When Ag₃InC₆N₆ in P3̄1m is calculated with DFT (r2SCAN), the electronic dielectric constant is 3.06, the frequency of the lowest Γ-point optical mode is 40 1/cm and the ω_max(Γ) with LO–TO splitting is 2256 1/cm.

When BiB3O6 in R3 is calculated with DFT (r2SCAN), the electronic dielectric constant is 3.21, the frequency of the lowest Γ-point optical mode is 100 1/cm and the ω_max(Γ) with LO–TO splitting is 1491 1/cm. As measured, BiB3O6 (monoclinic, C2) has an electronic permittivity of 2.9 (single crystal, along b, 300 K, polarized IR reflectivity).

We ran DFT (r2SCAN) on alpha-LaB₃O₆ and found that its electronic dielectric constant is 3.17.

When Ba4Pb3O10 in Cmce is calculated with DFT (r2SCAN), the electronic dielectric constant is 5.84, the frequency of the lowest Γ-point optical mode is -22 1/cm and the ω_max(Γ) with LO–TO splitting is 626 1/cm.

When breyite (CaSiO3) in P-1 is calculated with DFT (r2SCAN), the electronic dielectric constant is 2.80, the frequency of the lowest-lying optical mode is 80 1/cm, the ω_max(Γ) with LO–TO splitting is 1103 1/cm and the Pekar factor 1/ε∞ − 1/ε_0 is 0.241.

We ran DFT (r2SCAN) on Zr3GeO8 in I-42m and found that its electronic dielectric constant is 4.79, its frequency of the lowest-lying optical mode is 134 1/cm, its ω_max(Γ) with LO–TO splitting is 797 1/cm, its maximum refractive index n over all polarization directions is 2.22 and its maximum principal value of the zirconium Born effective charge tensor is 5.90 e.

When tetragonal BiOBr in P4/nmm is calculated with DFT (r2SCAN), the electronic dielectric constant is 6.04.

When Ta₂O₃BrCl₃ in Cm is calculated with DFT (r2SCAN), the electronic dielectric constant is 3.89.

We ran hybrid DFT (HSE06) on LiHgB3O6 in P21 and found that its electronic dielectric constant is 2.64, its frequency of the lowest Γ-point optical mode is 22 1/cm and its ω_max(Γ) with LO–TO splitting is 1591 1/cm.

We ran DFT (r2SCAN) on calcium lead bromide (CaPb₂Br₆) in P6̄2m and found that its electronic dielectric constant is 5.60.

We ran hybrid DFT (HSE06) on BeCN₂ in I4̄m2 and found that its electronic dielectric constant is 3.44, its frequency of the lowest Γ-point optical mode is 375 1/cm and its ω_max(Γ) with LO–TO splitting is 2343 1/cm.

We ran DFT (r2SCAN) on rubidium telluride (Rb₂Te₂) in P6̄2m and found that its electronic dielectric constant is 4.00.